monoclinic UO2(SeO3) in C2/c, monoclinic; r²SCAN+D4; atomic volume: 16.6 Å3/atom [expt.: UO2(SeO3) (P21/m): volume = 15.22 Å³/atom (diffraction)]
orthorhombic YF3 in Pnma, orthorhombic; r²SCAN+rVV10; atomic volume: 11.8 Å3/atom [expt.: volume = 11.96 Å³/atom (diffraction)]
hexagonal Ba3Ca4H12Br2 in P-6, hexagonal; r²SCAN; atomic volume: 16.5 Å3/atom
cubic Rb6Mo2O9 in Fm-3m, cubic; r²SCAN; atomic volume: 23.3 Å3/atom
cubic AgIrO3 in Fd-3m, cubic; r²SCAN; atomic volume: 12.8 Å3/atom
rhombohedral (CO2)3(BCl3) in R3, rhombohedral; r²SCAN+rVV10; atomic volume: 18.6 Å3/atom
La12Ir5OsO36 in P-1; r²SCAN; atomic volume: 14.7 Å3/atom
trigonal Pd20In4B3 in P-3m1, trigonal; r²SCAN; atomic volume: 14.8 Å3/atom
orthorhombic SrB2O4 in Pbcn, orthorhombic; PBEsol; atomic volume: 12.2 Å3/atom [expt.: volume = 12.26 Å³/atom (293 K, diffraction)]
tetragonal KLi2SbTe4 in I-42m, tetragonal; r²SCAN+rVV10; atomic volume: 33.6 Å3/atom
Bi4PtTe3 in R-3m; r²SCAN+D4; atomic volume: 31.7 Å3/atom
La2Pd2Sn in P4/mbm; r²SCAN; atomic volume: 24.8 Å3/atom
tetragonal Ta4Co3Au2 in I4/mcm, tetragonal; r²SCAN; atomic volume: 15.3 Å3/atom
Ba12Zr9W2O36 in Cmmm; r²SCAN; atomic volume: 15.0 Å3/atom
orthorhombic CuInSiS4 in Cmcm, orthorhombic; r²SCAN+rVV10; atomic volume: 19.6 Å3/atom
triclinic K4MgS3 in P-1, triclinic; r²SCAN+rVV10; atomic volume: 26.9 Å3/atom
YGa8Al7As16 in I-42m; HSE06; atomic volume: 23.6 Å3/atom
rhombohedral Sc4SeS2 in R-3m, rhombohedral; r²SCAN; atomic volume: 19.8 Å3/atom
orthorhombic Mo3O8 in Cmmm, orthorhombic; HSE06; atomic volume: 13.1 Å3/atom
orthorhombic Yb3MnCo4Ni in Imma, orthorhombic; r²SCAN; atomic volume: 15.4 Å3/atom
trigonal KSb in P3221, trigonal; HSE06+D3; atomic volume: 36.5 Å3/atom [expt.: KSb (P21/c): volume = 37.39 Å³/atom (diffraction)]
emplectite (BiCuS2); rev-vdW-DF2; atomic volume: 22.0 Å3/atom [expt.: volume = 21.85 Å³/atom (diffraction)]
triclinic Nb2Sb3S4 in P-1, triclinic; r²SCAN+D4; atomic volume: 23.9 Å3/atom
orthorhombic KZn(NH2)2F in Cmcm, orthorhombic; HSE06; atomic volume: 13.6 Å3/atom
rhombohedral LiNiF6 in R-3, rhombohedral; r²SCAN+U+rVV10; atomic volume: 10.1 Å3/atom
cubic Be4GeAs4 in P-43m, cubic; r²SCAN; atomic volume: 17.2 Å3/atom
tetragonal RbBa7Sc4Nb4O24 in P-4m2, tetragonal; r²SCAN; atomic volume: 14.0 Å3/atom
tetragonal Na4Mg2SiAs4 in I-42m, tetragonal; r²SCAN; atomic volume: 23.3 Å3/atom
tetragonal FeSbO4 in I41md, tetragonal; r²SCAN+U; atomic volume: 11.1 Å3/atom
tetragonal Ta2NbAu2 in I4/mmm, tetragonal; r²SCAN; atomic volume: 17.6 Å3/atom
orthorhombic Sc2Ru3Ga in Cmmm, orthorhombic; r²SCAN; atomic volume: 15.3 Å3/atom
orthorhombic Ho2Mn2O7 in Imm2, orthorhombic; r²SCAN+U; atomic volume: 11.0 Å3/atom